First-principles data

1. LaEuCoAl6 (space group F-43m, cubic): PBE heat of formation -0.42 eV per atom
2. Rb2SrBr4 (space group I4/mmm, tetragonal): r²SCAN+rVV10 heat of formation -2.11 eV per atom
3. ordered TaSe0.5S1.5 (space group P-6m2, hexagonal): r²SCAN+rVV10 maximum local magnetic moment 0.36 Bohr magnetons, saturation magnetization 0.13 T, absolute DOS spin polarization at E_F 49 %, ferromagnetic stabilization energy relative to the lowest competing magnetic order 0.0 meV per magnetic atom
4. Th2PaO6 (space group P-3m1, trigonal): HSE06 theoretical band-gap energy 1.41 eV
5. Rb5SbO4F2 (space group Amm2, orthorhombic): r²SCAN+rVV10 V/N 22.2 Å3/atom
6. ordered Mg0.8Cd0.2S (space group I-4, tetragonal): a fit to the RPA's screening (on r²SCAN's bands) inverse range of the dielectric screening 1.21 Å⁻¹
7. Mn4Co3GaC (space group I4mm, tetragonal): r2SCAN density 7.46 g cm⁻³, energy of cohesion 4.30 eV per atom, density of states at the Fermi level 0.455 per eV per atom
8. MgF2·5H2O (space group P-1): DD-r²SCANH theoretical band-gap energy 11.13 eV
9. Sc2TaVC4 (space group P6_3/mmc, hexagonal): r2SCAN heat of formation -0.76 eV per atom
10. V2OSe2 (space group I4/mmm, tetragonal): r²SCAN+rVV10 density 5.06 g cm⁻³, signed distance to the hull of all other phases (positive above) 75 meV atom⁻¹, energy of cohesion 5.12 eV per atom, density of states at the Fermi level 0.43 per eV per atom
11. YCuSn (space group P3m1, trigonal): r2SCAN V/N 21.7 Å3/atom
12. MnCoPtSi (space group F-43m, cubic): r2SCAN heat of formation -0.51 eV per atom
13. LiPS3 (space group C2/m, monoclinic): r2SCAN heat of formation -0.68 eV per atom
14. Ti3Fe13Co4 (space group I4/mcm, tetragonal): r2SCAN density 7.15 g cm⁻³, signed distance to the hull of all other phases (positive above) 364 meV atom⁻¹, energy of cohesion 4.51 eV per atom, density of states at the Fermi level 0.63 per eV per atom
15. RbAgF3 (space group Pm-3m, cubic): r2SCAN V/N 16.5 Å3/atom [measured: RbAgF3 (I4/mcm): volume = 16.94 Å³/atom (diffraction)]
16. LaRh4In4 (space group I4/mmm, tetragonal): r2SCAN magnetization M 0.00 μB per atom
17. Ba4CoO5 (space group P4/nmm, tetragonal): r²SCAN+U density 6.04 g cm⁻³
18. Sr3Co2FeO8 (space group Pmc2_1, orthorhombic): r²SCAN+U V/N 12.8 Å3/atom
19. Na(HF)2F·H2O (space group C2, monoclinic): r²SCAN+rVV10 heat of formation -1.80 eV per atom
20. MgGa2Se4 (space group I-4): HSEsol V/N 24.9 Å3/atom
21. Ba2PdTeO6 (space group Fm-3m, cubic): HSE06 theoretical band-gap energy 1.37 eV
22. NaLi3TiO4 (space group I222, orthorhombic): r²SCANh V/N 11.2 Å3/atom
23. BaCaP2O6 (space group P312): r²SCAN+rVV10 heat of formation -2.95 eV per atom
24. AgBe3S4 (space group P-4m2): r²SCAN+rVV10 V/N 16.0 Å3/atom
25. LuGaN2 (space group P3m1, trigonal): r2SCAN magnetization M 0.00 μB per atom
26. Cu3Au2O6 (space group C2): r2SCAN maximum local magnetic moment 0.53 Bohr magnetons, saturation magnetization 0.00 T
27. CsNbI3 (space group P63/mmc): r²SCAN+rVV10 V/N 38.5 Å3/atom
28. Ni2Ru(CN)6 (space group P-31m, trigonal): r2SCAN maximum local magnetic moment 1.61 Bohr magnetons, saturation magnetization 0.00 T, ferromagnetic stabilization energy relative to the lowest competing magnetic order -6 meV per magnetic atom
29. NbNi2Be3 (space group P6/mmm, hexagonal): r2SCAN heat of formation -0.38 eV per atom
30. YNiO3 (space group Pnma): r2SCAN V/N 10.5 Å3/atom
31. W3TcFe (space group R3m, rhombohedral): the learned potential PET-OMATPES, at its own relaxed structure and not DFT's V_0 (MLIP-relaxed structure) 14.94 Å3/atom, MLIP formation energy (MLIP-relaxed structures) 0.122 eV per atom, formation energy with respect to competing phases, with relaxations and energies from the same ML interatomic potential 122 meV atom⁻¹
32. EuRh4BH2 (space group Cmmm): r2SCAN bulk elastic modulus 151 GPa